{"compound": "Hf1 O8 Si3", "space_group": "P2/m", "method": "GW (G0W0@PBE)", "theoretical smallest valence-to-conduction band gap at the same k-point [eV]": 3.857}
{"compound": "CrB-type ZrNi", "method": "r²SCAN", "density of states within about 0.2 eV of the Fermi energy [states/eV per atom]": 0.589, "mean Fermi velocity ⟨vF⟩ [10⁵ m/s]": 3.557}
{"compound": "Br4 Cu1 Sc1", "space_group": "C2/m", "method": "MACE-MPA-0+D3(BJ) (machine-learned potential)", "lowest zone-center optical phonon frequency (negative if imaginary) [cm^-1]": -32.90}
{"compound": "h-BN", "space_group": "P63/mmc", "system": "-0.8% uniaxial strain along [11-20]", "method": "revPBE", "remark": "doubtful: the cell may not be fully relaxed", "direction-averaged hole mass mh (harmonic mean) [m₀]": 0.909}
{"compound": "Al2 As3 Ga1", "space_group": "P3m1", "method": "r²SCAN", "theoretical smallest valence-to-conduction band gap at the same k-point [eV]": 1.554}
{"compound": "potassium aluminium tetrafluoride", "space_group": "I-4m2", "system": "on the lattice of KGaF4", "method": "r²SCAN", "average nearest-neighbor distance ⟨dNN⟩ [Å]": 1.877, "mean bond length between the Al site and its 4 nearest neighbours [Å]": 1.698}
{"compound": "zinc metasilicate", "space_group": "Imm2", "system": "+1% biaxial strain in the (010) plane", "method": "GGA-PBEsol", "V/N [A^3/atom]": 8.9, "experiment": "unstrained ZnSiO3 (C2/c): volume = 11.05 Å³/atom (diffraction)"}
{"compound": "InAlSb2", "space_group": "P-4m2", "system": "+2% biaxial strain in the (110) plane", "method": "GGA-PBEsol", "relative change in the (110) interplanar spacing [%]": -2.118}
{"compound": "As1 Te1", "space_group": "Fm-3m", "system": "+1% biaxial strain in the (001) plane, other dimensions held", "method": "revTPSS", "density of states within about 0.2 eV of the Fermi energy [states/eV per atom]": 0.540, "mean Fermi velocity ⟨vF⟩ [10⁵ m/s]": 14.88, "strain energy [meV/atom]": 2.566, "mean in-plane normal stress in the tension-positive convention [GPa]": 1.604}
{"compound": "Hf1 O8 Sn3", "space_group": "R-3", "method": "GGA-PBE", "remark": "without LO-TO splitting", "ω_max(Γ) [cm^-1]": 640}
{"compound": "MgZn", "space_group": "Fd-3m", "method": "GGA-PBE", "V/N [A^3/atom]": 18.0}
{"compound": "CdZnO2", "space_group": "Pmc21", "system": "+2% uniaxial strain along [001]", "method": "DFT-LDA", "V/N [A^3/atom]": 13.6}
{"compound": "Mo1 Nb1 S8 W2", "space_group": "Pmm2", "method": "TPSS", "density of states within about 0.4 eV of the Fermi energy [states/eV per atom]": 0.230}
{"compound": "Ag2NiSn", "space_group": "Pm", "method": "DFT-LDA", "E_form [eV atom⁻¹]": 0.07}
{"compound": "Zr2CN", "space_group": "Pnnm", "method": "r²SCAN", "density of states within about 0.4 eV of the Fermi energy [states/eV per atom]": 0.303, "total energy with respect to the Pm-ordered phase [meV/atom]": 3.044}
{"compound": "Fe1 Ni1", "space_group": "Pm-3m", "method": "r²SCAN", "E_form [eV atom⁻¹]": 0.04}
{"compound": "Ir1 O4 Ti1", "space_group": "Cmmm", "system": "+1% uniaxial strain along [001]", "method": "MACE-MPA-0 (machine-learned potential)", "strain energy [meV/atom]": 0.826, "uniaxial stress (+ tensile, − compressive) [GPa]": 2.375}
{"compound": "Ge1 In2 O6 Sn1", "space_group": "R3", "method": "SevenNet-l3i5 (machine-learned potential)", "elastic stiffness coefficient c44 [GPa]": 40.85, "Poisson's ratio (Voigt–Reuss–Hill average)": 0.344, "aggregate compressional wave velocity VP [km s⁻¹]": 5.310, "shear sound speed (polycrystalline) [km s⁻¹]": 2.591, "elastic Debye temperature θD [K]": 366.2}
{"compound": "S3 Sb2 Y4", "space_group": "P-43m", "method": "r²SCAN", "mass density [g/cm³]": 3.770, "average nearest-neighbor distance ⟨dNN⟩ [Å]": 2.821, "cell parameter a [Å]": 6.741, "mean bond length between the S site and its 4 nearest neighbours [Å]": 2.864}
{"compound": "Al3 As2 P1", "space_group": "P3m1", "method": "DFT-LDA", "lowest zone-center optical phonon frequency (negative if imaginary) [cm^-1]": 68.28}
{"compound": "Ge1 Sn1", "space_group": "Pmma", "method": "PBE+D3", "lowest zone-center optical phonon frequency (negative if imaginary) [cm^-1]": 48.15}
{"compound": "Cd1 Te2 Zn1", "space_group": "P-4m2", "system": "-0.5% uniaxial strain along [100]", "method": "MACE-MPA-0 (machine-learned potential)", "remark": "without LO-TO splitting", "ω_max(Γ) [cm^-1]": 154}
{"compound": "Ge3 Si1", "space_group": "Cm", "system": "+4.5% shear strain between [001] and [010]", "method": "GGA-PBE", "strain energy [meV/atom]": 8.765, "σ_shear [GPa]": 2.695}
{"compound": "Li2CdGeO4", "space_group": "C2/m", "method": "GW (G0W0@PBEsol)", "theoretical band gap [eV]": 3.73}